First-principles data

[DFT-PBEsol] ZrTiN2 in R-3m: formation energy = -1.9 eV/atom
[DFT-PBE] La2Cu2In in P4/mbm: formation energy = -0.4 eV/atom
[DFT-PBE] ZrHfN2 in Pmmn: formation energy = -1.7 eV/atom
[DFT-PBEsol] RhCo in P3m1, ordered, space group P3m1, 12% unlike pairs: formation energy = 0.1 eV/atom
[MACE-MPA-0+D3(BJ) (machine-learned potential)] Cu2InGaO4 in P-3m1: formation energy = -1.3 eV/atom
[DFT-PBE] K2GeAs2 in Ibam: formation energy = -0.4 eV/atom
[PW91] ZrVSiGe in Pmm2 (remark: doubtful: it includes the strain energy of another functional's geometry): formation energy = -0.3 eV/atom
[DFT-r2SCAN] AuAgGa4 in Pmn21 (remark: doubtful: it includes the strain energy of another functional's geometry): formation energy = 0.0 eV/atom
[LAK] W3NbGeSi7 in Cm (remark: doubtful: it includes the strain energy of another functional's geometry): formation energy = -0.2 eV/atom
[optB88-vdW] Ir2PtNiAl4 in Pm (remark: doubtful: it includes the strain energy of another functional's geometry): formation energy = -0.8 eV/atom
[PBE+rVV10L] lithium orthoantimonate (Li3SbO4) in I4/mmm (remark: doubtful: it includes the strain energy of another functional's geometry): formation energy = -1.9 eV/atom
[DFT-r2SCAN] In5P3As2 in Imm2: formation energy = -0.4 eV/atom
[LDA+SOC] B4N3As in Amm2 (remark: doubtful: it includes the strain energy of another functional's geometry): formation energy = -0.4 eV/atom
[SevenNet-0 (machine-learned potential)] VWSi4 in C2/m: formation energy = -0.4 eV/atom
[PBE+D3] chalcopyrite copper indium disulfide: formation energy = -0.6 eV/atom [experiment: formation enthalpy = -222 kJ/mol (give or take 0.034, from 902 to 1,110 K, by Knudsen-cell mass spectrometry)]
[SevenNet-l3i5 (machine-learned potential)] Sr2HfSnO6 in Fm-3m: formation energy = -2.8 eV/atom
[PET-OMat-S (machine-learned potential)] aluminium nitride (AlN) in Fm-3m: formation energy = -1.3 eV/atom [experiment: AlN (hexagonal, P63mc): formation enthalpy = -318 kJ/mol (298.15 K)]
[DFT-PBEsol] Zn5S4Te in R3m: formation energy = -0.7 eV/atom
[DFT-PBE] rocksalt lanthanum mononitride: formation energy = -1.3 eV/atom [experiment: formation enthalpy = -71.5 kcal/mol (298 K)]
[WC] GeSnCl4 in C2/m (remark: doubtful: it includes the strain energy of another functional's geometry): formation energy = -0.9 eV/atom
[r2SCAN+D3(BJ)] AuBiH4 in Cmmm (remark: doubtful: it includes the strain energy of another functional's geometry): formation energy = 0.5 eV/atom
[DFT-PBE] HfTiTaN3 in P3m1 (remark: doubtful: it includes the strain energy of another functional's geometry): formation energy = -1.4 eV/atom
[PBEsol+D3] GaSbSe2Te in R3m: formation energy = -0.3 eV/atom
[DFT-PBE] ilmenite cadmium metastannate: formation energy = -1.4 eV/atom
[DFT-PBEsol] Hf4ZrCN4 in R3m: formation energy = -1.8 eV/atom
[PBE+D3(BJ)] TaW2MoS8 in P-6m2: formation energy = -1.0 eV/atom
[PBE+U] Rb2LiVO4 in Cmc21: formation energy = -2.4 eV/atom
[PET-OMAD-S+D3(BJ) (machine-learned potential)] SnHfS4 in P-3m1: formation energy = -1.2 eV/atom
[DFT-PBE] HfV5N6 in P-6m2 (remark: doubtful: it includes the strain energy of another functional's geometry): formation energy = -1.0 eV/atom
[PET-OMat-S (machine-learned potential)] β-HgS in F-43m: formation energy = -0.1 eV/atom [experiment: formation enthalpy = -53.6 kJ/mol (metacinnabar, 298 K)]
[DFT-PBEsol] Ni3Fe in P2/m: formation energy = 0.0 eV/atom
[revTPSS] Fe4PbSi3 in R3 (remark: doubtful: it includes the strain energy of another functional's geometry): formation energy = -0.1 eV/atom